LiCuO (I4/mmm): theory against experiment

Formation energy: calculated: r2SCAN+rVV10 -1.306 eV/atom; DFT-HSE06 -1.262 eV/atom; DFT-PBEsol -1.202 eV/atom; r2SCAN+U+rVV10 -1.354 eV/atom; r2SCAN+U -1.371 eV/atom; SevenNet-l3i5 (machine-learned potential) -1.201 eV/atom; DFT-PBE -1.198 eV/atom; MACE-MPA-0+D3(BJ) (machine-learned potential) -1.289 eV/atom; r2SCANh -1.328 eV/atom; DFT-r2SCAN -1.303 eV/atom; rev-vdW-DF2 -1.294 eV/atom; HSEsol -1.284 eV/atom; MACE-MPA-0 (machine-learned potential) -1.29 eV/atom | experiment: -391.9 kJ/mol, or -1.354 eV/atom (formation enthalpy, powder, 298 K, oxide melt drop solution calorimetry); -391.1 kJ/mol, or -1.351 eV/atom (formation enthalpy, powder, 298 K, HCl solution calorimetry at room temperature)
Volume: calculated: r2SCAN+U+rVV10 11.13 Å³/atom; DFT-r2SCAN 11.22 Å³/atom; DFT-HSE06 11.42 Å³/atom; DFT-PBE 11.69 Å³/atom; PET-OMAD-S+D3(BJ) (machine-learned potential) 10.67 Å³/atom; PBE+D3(BJ) 11.13 Å³/atom; r2SCANh 11.2 Å³/atom; MACE-MPA-0+D3(BJ) (machine-learned potential) 11.33 Å³/atom; DFT-PBEsol 11.15 Å³/atom; PW91 11.78 Å³/atom; PET-OMAD-S (machine-learned potential) 11.14 Å³/atom; r2SCAN+rVV10 11.08 Å³/atom; rev-vdW-DF2 11.45 Å³/atom; MACE-MPA-0 (machine-learned potential) 11.93 Å³/atom | experiment: 11.50 Å³/atom (diffraction)
Lattice constant a: calculated: DFT-PBE 8.512 Å; DFT-PBEsol 8.351 Å; DFT-r2SCAN 8.393 Å | experiment: 8.514 Å (diffraction)
Lattice constant c: calculated: DFT-PBE 3.873 Å; DFT-r2SCAN 3.824 Å; DFT-PBEsol 3.823 Å | experiment: 3.809 Å (diffraction)